DFT results

Calculations on PbO (space group P6$_3$/m) with HSE06 yield a calculated smallest direct band-gap energy E$_g$,dir of 3.16 eV. When PbO (P4/nmm) is measured, the smallest direct gap is 2.84 eV (300 K, optical absorption).
With r²SCAN, we obtain for TiFe$_4$B$_8$ (space group Imm2) a maximum atomic magnetic moment μ$_{max}$ of 2.93 μB, a magnetization of 1.16 T, a spin polarization ratio at the Fermi energy (absolute value) of 20 % and an E(lowest non-FM order) − E(FM) of 8.6 meV per magnetic atom.
Calculations on LaAuO$_3$ (space group Pbcm) with r²SCAN yield a cell volume per atom of 15 Å³ per atom. Experiment gives it a volume of 15.02 Å³/atom (diffraction).
With HSE06, we obtain for Na3SeS2 (space group P-62m) a calculated smallest direct band-gap energy E$_g$,dir of 2.25 eV, a density of 2.45 g/cm^3 and an E$_{compound}$ − E$_{competing}$ phases of 12 meV per atom.
Calculations on Li$_2$HfN$_2$ (space group Pmma) with r²SCAN yield a calculated E$_g$ of 2.2 eV.
Calculations on Tl$_2$HfCl$_6$ (space group Fm-3m) with HSE06 yield a calculated E$_g$ of 5.2 eV.
With DD-r²SCANH with spin-orbit coupling, we obtain for wolframite InNbO$_4$ a calculated E$_g$ of 5.6 eV.
With r²SCAN, we obtain for Ba$_2$H$_3$PO$_4$(HPO$_3$)$_2$ (space group P1) (spin-paired calculation) a cell volume per atom of 13 Å³ per atom.
Calculations on NaB$_2$F$_7$ (space group C2) with r²SCAN yield a density of 2.15 g/cm^3, an E$_{compound}$ − E$_{competing}$ phases of 5 meV per atom and a cohesive energy (E$_{coh}$) of 5.06 eV/atom.
With r²SCAN+U, we obtain for Sr$_2$La$_4$Ni$_3$O$_{11}$ (space group Immm) a density of 6.56 g/cm^3 and an E$_{compound}$ − E$_{competing}$ phases of 35 meV per atom.
Calculations on Pt$_2$SiS$_6$ (space group P-31m) with HSE06+D3 yield a net magnetic moment μ of 0.0 μB/atom.
With r²SCAN, we obtain for LuOs$_2$Be$_4$ (space group P4$_2$/mnm) a cell volume per atom of 12 Å³ per atom.
With HSE06, we obtain for Rb$_2$LaLuO$_4$ (space group P-3m1) a calculated smallest direct band-gap energy E$_g$,dir of 5.02 eV.
Calculations on MnRhIr$_2$O$_5$F$_3$ (space group Pmn2$_1$) with r²SCAN+U yield a net magnetic moment μ of 0.0 μB/atom.
Calculations on La$_2$Co$_7$O$_2$S$_8$ (space group P-4m2) with r²SCAN yield a density of 4.66 g/cm^3, an E$_{compound}$ − E$_{competing}$ phases of 45 meV per atom and a cohesive energy (E$_{coh}$) of 4.94 eV/atom.
Calculations on FeRe$_2$O$_8$ (space group C2/m) with r²SCAN+U (remark: the magnetic order is undecided) yield a net magnetic moment μ of 0.1 μB/atom.
With r²SCAN, we obtain for SiO2N (space group R3) an E$_{compound}$ − E$_{competing}$ phases of 19 meV per atom.
With r²SCAN+U, we obtain for Al$_2$VF$_9$ (space group P-3m1) a density of 3.04 g/cm^3 and an E$_{compound}$ − E$_{competing}$ phases of 22 meV per atom.
With r²SCAN, we obtain for LiYCo2 (space group Pmma) a maximum atomic magnetic moment μ$_{max}$ of 1.83 μB, a magnetization of 0.00 T, a spin polarization ratio at the Fermi energy (absolute value) of 0.0 % and an E(lowest non-FM order) − E(FM) of -9 meV per magnetic atom.
Calculations on Cs$_2$ZnPdF$_6$ (space group Fm-3m) with r²SCAN+rVV10 yield a net magnetic moment μ of 0.0 μB/atom.
With PBEsol, we obtain for PbBeF$_6$ (space group R-3) a calculated E$_g$ of 2.7 eV.
With PBE, we obtain for Zr$_3$GeB$_4$ (space group P-6m2) a rigidity modulus of 141.3 GPa and a Young's modulus E of 338 GPa.
With r²SCAN, we obtain for Fe$_2$RuRh (space group Fm-3m) a cell volume per atom of 13 Å³ per atom.
With r²SCAN, we obtain for Li3OsO4 (space group P21/c) a current spin polarization along the optimal direction of 0.0 %, a max. AM spin splitting of 0.00 eV, a mean altermagnetic band splitting of 0.000 eV and an energy of the lowest non-altermagnetic order relative to the lowest altermagnetic order of -3.6 meV per magnetic atom.